Simulation summary

[r2SCAN] cubic GaAs: lattice constant a = 5.667 Å, theoretical density = 5.279 g/cc, average nearest-neighbour interatomic distance = 2.454 Å, shortest interatomic distance d_min = 2.454 Å [experimental value: a = 5.65 Å (unstrained), density = 5.318 g/cm³ (cubic, 300 K)]
[PBEsol] SnGeS₂Se₂ (space group Pm): computed Eg (direct) = 0.287 eV
[HSE06] Bi₃SbSTe₅ (space group P1), V_Bi× (site 2 of 3), 30-atom supercell (remark: doubtful): total spin moment per cell = 1 μB
[LDA] Sc₃AlIn₂N₆ (space group C2/m): volume = 10.9 A^3/atom
[LDA] Ge₂N₂O (space group Cmc2₁), (010) face, 11.6 Å slab (remark: doubtful: it includes the strain energy of another functional's geometry): E_surf = 1.78 J m-2
[PBEsol] MgIn2HfO6 (space group P-3m1), (11-20) surface, 5.2 Å film: electron affinity (EA) = 3.80 eV
[LDA] NiPO₃ (space group C2/m), V_O× (site 2 of 2), 30-atom supercell (remark: not the ground state): total spin moment per cell = 10 μB, largest on-site spin moment = 1.500 μB
[PET-MAD-S 1.6 (machine-learned potential)] HfTi₂N₃ (space group P-3m1) (remark: without LO-TO splitting): ω_max(Γ) = 557 cm⁻¹
[PBEsol] W₃GeSi₅ (space group Fmm2), (010) face, 6.8 Å slab: E_surf = 2.57 J m-2
[PBE] monoclinic CoGe, (100) face, 5.8 Å slab: density of states within about 0.2 eV of the Fermi energy = 0.882 states/eV per atom
[PBEsol+U] FeSbAs (space group Pmn2₁), (100) face, 7.6 Å slab (remark: doubtful): WF = 4.29 eV
[PBE] In₂GaPAs₂ (space group P3m1), Pb_In (next to 3 As and 1 P), substituted fraction x = 1/8: lattice constant a = 4.243 Å, lattice constant c = 10.45 Å, mean dopant-site bond length (CN = 4) = 2.733 Å, ΔV_atom/V_atom = 1.893 %
[LDA] ZrSnSe₂S₂ (space group P2/m), 2D slab, 2L: WF = 6.09 eV
[PBEsol] In2GaSb3 (space group P3m1), neutral Sb-on-In antisite (site 1 of 2), under +2% of biaxial strain in the (0001) plane ({111} on the underlying cubic axes), 24-atom cell: density of states within about 0.4 eV of the Fermi energy = 0.184 states/eV per atom
[PET-OMAD-S (machine-learned potential)] WMoSe2S2 (space group P3m1), neutral Se vacancy (site 3 of 4), 36-atom cell, from the pure elements (remark: doubtful: it includes the strain energy of another functional's geometry): energy of formation = 2.89 eV
[PBEsol] NaCuO (space group I4/mmm): lattice constant a = 8.764 Å, lattice constant c = 4.682 Å [experimental value: a = 8.87, c = 4.67 Å (diffraction)]
[rSCAN] SnGeSi₂O₈ (space group Immm): enthalpy of formation = -2.25 eV atom⁻¹
[PBE] Ga₃Sn, film, in (010) orientation,, film thickness ~8 Å, plane indexed on the ordered lattice, Pb replacing the outermost Sn atoms: WF = 4.02 eV
[PBE] CuRu₃ (space group Pm-3m), (111) face, 4.3 Å slab: density of states within about 0.2 eV of the Fermi energy = 1.272 states/eV per atom, spin polarization near the Fermi level = 27.52 %, largest on-site spin moment = 0.362 μB
[PBEsol] ordered Mg₀.₅Zn₀.₅O, film, in (001) orientation,, ~11 Å thick: electron affinity (EA) = 3.12 eV
[PBE+D3(BJ)] Sb₂Te₃ (space group R-3m), 2D slab, 3L: average nearest-neighbour interatomic distance = 3.030 Å, height difference Δz between the highest and lowest atoms = 27.42 Å, avg. interlayer spacing = 10.03 Å
[PBE] CoFe (space group R-3m), (10-10) surface, 5.0 Å film: density of states within about 0.2 eV of the Fermi energy = 1.230 states/eV per atom, spin polarization near the Fermi level = -73.28 %, largest on-site spin moment = 3.031 μB
[rSCAN] hexagonal-diamond Ge (space group P6₃/mmc), (0001) face, H-capped slab of thickness 16.7 Å: ionization potential = 4.44 eV
[PBE] ordered Mg₀.₂Zn₀.₈S (space group R3m): enthalpy of formation = -0.93 eV atom⁻¹